Calculated properties

rutile SnO<sub>2</sub> [P4<sub>2</sub>/mnm] | vdW-DF-cx (remark: doubtful: it includes the strain energy of another functional's geometry) | energy of formation: -1.64 eV/atom; vs experiment: formation enthalpy = -580.7 kJ/mol (tetragonal, 298 K)
δ-Al3Ni2 [P-3m1] | PET-OMat-S (machine-learned potential) | energy of formation: -0.61 eV/atom; vs experiment: formation enthalpy = -283 kJ/mol (δ, 298 K)
hexagonal La<sub>3</sub>ScGe<sub>3</sub> [P-6m2] | r²SCAN | energy of formation: -0.85 eV/atom
rhombohedral ZnCdTi3O8 [R3m, rhombohedral] | r²SCAN | energy of formation: -2.68 eV/atom
trigonal MgZnPI [P3m1] | MACE-MPA-0+D3(BJ) (machine-learned potential) | energy of formation: -0.51 eV/atom
MgO [Fm-3m] | GGA-PBE (remark: doubtful: it includes the strain energy of another functional's geometry) | energy of formation: -2.67 eV/atom; vs experiment: formation enthalpy = -601.7 kJ/mol (periclase, 298 K, coarse crystals)
cubic Ag<sub>3</sub>CuI<sub>4</sub> [P-43m] | PBE+D3 | energy of formation: -0.38 eV/atom
monoclinic HfS<sub>3</sub> [P2<sub>1</sub>/m], free-standing 2D crystal, 1 layer | PBE+D3(BJ) | energy of formation: -1.31 eV/atom
tetragonal ordered Sn<sub>0.5</sub>Si<sub>0.5</sub>O<sub>2</sub> [P-42<sub>1</sub>m] | GGA-PBEsol | energy of formation: -2.19 eV/atom
monoclinic ordered ZnTe<sub>0.25</sub>S<sub>0.25</sub>Se<sub>0.5</sub> [Pm] | r²SCAN (remark: doubtful: it includes the strain energy of another functional's geometry) | energy of formation: -0.78 eV/atom
orthorhombic MgYRu [Cmcm] | PET-OMAD-S (machine-learned potential) (remark: doubtful: it relaxed to a cell whose proportions differ from the given one's by over 8%) | energy of formation: -0.08 eV/atom
monoclinic Bi<sub>3</sub>SbSe<sub>2</sub>Te<sub>4</sub> [Pm], free-standing 2D crystal, 1 layer | PBE+D3(BJ) | energy of formation: -0.17 eV/atom
monoclinic ordered SnPb<sub>3</sub>Se<sub>2.5</sub>Te<sub>0.5</sub>S [Pm] | GGA-PBE (remark: doubtful: it includes the strain energy of another functional's geometry) | energy of formation: -0.48 eV/atom
rhombohedral Sb<sub>2</sub>Se<sub>3</sub>, free-standing 2D crystal, 1 layer | r²SCAN+D4 | energy of formation: -0.23 eV/atom
monoclinic TiPtSe<sub>2</sub>Te<sub>2</sub> [Pm] | optB88-vdW (remark: doubtful: it includes the strain energy of another functional's geometry) | energy of formation: -0.58 eV/atom
Zn2BVAs4 [I-4] | PET-OMAD-S (machine-learned potential) | energy of formation: 0.09 eV/atom
GeScBiSe2Te2 [Pmm2] | MACE-MPA-0 (machine-learned potential) | energy of formation: -0.58 eV/atom
rhombohedral ordered CdZr<sub>0.5</sub>Ti<sub>0.5</sub>O<sub>3</sub> [R3] | GGA-PBEsol | energy of formation: -2.39 eV/atom
monoclinic IrPt<sub>2</sub>Pd<sub>2</sub>Ni<sub>3</sub>Si<sub>4</sub> [Pm] | optB86b-vdW (remark: doubtful: it includes the strain energy of another functional's geometry) | energy of formation: -0.57 eV/atom
trigonal CoPt<sub>3</sub>Cu<sub>2</sub> [P3m1] | MACE-MPA-0 (machine-learned potential) | energy of formation: -0.07 eV/atom
PbSnTe2 [P4/mmm] | SevenNet-l3i5 (machine-learned potential) | energy of formation: -0.35 eV/atom
orthorhombic SiO<sub>2</sub> [Pna2<sub>1</sub>] | GGA-PBE (remark: doubtful: it includes the strain energy of another functional's geometry) | energy of formation: -2.81 eV/atom; vs experiment: SiO2 (phase not stated): formation enthalpy = -910.9 kJ/mol (298 K)
orthorhombic NiSi [Pmmn] | RPBE | energy of formation: -0.40 eV/atom; vs experiment: NiSi (Pnma): formation enthalpy = -86.3 kJ/mol
CoNi4Al5 [Cmmm] | SCAN (remark: doubtful: it includes the strain energy of another functional's geometry) | energy of formation: -0.77 eV/atom
rhombohedral GaLuO<sub>3</sub> [R3c] | GGA-PBEsol (remark: doubtful) | energy of formation: -2.85 eV/atom
cubic Ni<sub>2</sub>Si [Fm-3m] | r²SCAN (remark: doubtful: it includes the strain energy of another functional's geometry) | energy of formation: -0.37 eV/atom; vs experiment: Ni2Si (Pnma): formation enthalpy = -33.6 kcal/mol (298 K)
triclinic CsZnBP<sub>2</sub>O<sub>8</sub> [P-1] | MACE-MPA-0 (machine-learned potential) | energy of formation: -2.41 eV/atom
cubic Rb<sub>2</sub>CrF<sub>6</sub> [Fm-3m] | GGA-PBEsol | energy of formation: -2.75 eV/atom
rhombohedral ordered AlAs<sub>0.5</sub>Sb<sub>0.5</sub> [R3m] | TPSS | energy of formation: -0.27 eV/atom
monoclinic InSn [C2/m] | GGA-PBEsol | energy of formation: 0.00 eV/atom
galena (PbS) [Fm-3m] | rVV10 | energy of formation: -0.70 eV/atom; vs experiment: formation enthalpy = -100.4 kJ/mol (298 K)
orthorhombic InBAsP [I2<sub>1</sub>2<sub>1</sub>2<sub>1</sub>] | MACE-MPA-0 (machine-learned potential) | energy of formation: 0.07 eV/atom